Crystal & Space group & Theory & Remark & E$_{form}$ [eV/atom] & experiment \\
\hline
orthorhombic BiSbS$_2$O$_2$ & Cmcm, no. 63 & SOGGA & - & -0.84 & - \\
Mg3GeSe4 & I-42m & TM & - & -0.86 & - \\
cubic Hf$_3$VC$_4$ & Pm-3m, no. 221 & GGA-PBEsol & - & -0.76 & - \\
tetragonal LiAgGa$_2$Se$_4$ & I-42m, no. 121 & r2SCAN+D3(BJ) & doubtful: it includes the strain energy of another functional's geometry & -0.76 & - \\
tetragonal Na$_2$MgSiSe$_4$ & I-42m, no. 121 & HSE & - & -1.06 & - \\
monoclinic Rb$_2$Li$_2$PbO$_4$ & C2/m, no. 12 & DFT-LDA & doubtful: it includes the strain energy of another functional's geometry & -1.74 & - \\
Sc3TaN4 & Cmmm & r²SCAN & - & -2.01 & - \\
trigonal MgIr$_2$Sn$_2$ & P-3m1, no. 164 & vdW-DF2 & - & -0.18 & - \\
rhombohedral Hf$_2$Ru$_3$Ni & R-3m, no. 166 & PET-OMat-S (machine-learned potential) & - & -0.39 & - \\
hexagonal YPtAs & P6$_3$mc, no. 186 & GGA-PBEsol & - & -1.24 & - \\
hexagonal HfAgSn & P6$_3$mc, no. 186 & r²SCAN & - & -0.14 & - \\
orthorhombic Cd$_2$Zn$_3$Se$_4$Te & Imm2, no. 44 & GGA-PBEsol & - & -0.56 & - \\
tetragonal MgRhCu$_2$ & P4/mmm, no. 123 & WC & - & -0.18 & - \\
triclinic Hg$_2$Zn$_3$CdSe$_6$ & P1, no. 1 & r2SCAN+SOC & doubtful: it includes the strain energy of another functional's geometry & -0.63 & - \\
tetragonal aluminum monophosphide (AlP) & P4$_2$/mnm, no. 136 & RPA@r2SCAN & - & -0.73 & AlP (F-43m): formation enthalpy = -166.5 kJ/mol (single crystal, 298 K) \\
InGaAlAs3 & P3m1 & N12 & - & -0.25 & - \\
Al3GaS2Te4 & P1 & GGA-PBEsol & - & -0.53 & - \\
TiHfCr4 & F-43m & r²SCAN & - & 0.09 & - \\
CuSiAsTe & R3m & r²SCAN & - & -0.03 & - \\
monoclinic Pt$_8$PdAu$_3$ & C2/m, no. 12 & GGA-PBEsol & - & 0.03 & - \\
tetragonal Zn$_2$InAl$_2$ & I4/mmm, no. 139 & GGA-PBEsol & - & 0.07 & - \\
tetragonal Co$_2$TiAl & P4/mmm, no. 123 & GAM & - & -0.41 & Co2TiAl (Fm-3m): formation enthalpy = -220 kJ/mol (powder, 298 K, high-temperature direct synthesis calorimetry) \\
HRhTe2 & Pmn21 & GGA-PBEsol & doubtful: it includes the strain energy of another functional's geometry & -0.07 & - \\
rhombohedral CaCd$_2$ZnS$_4$ & R3m, no. 160 & SCAN+rVV10 & doubtful: the cell isn't fully relaxed & -1.12 & - \\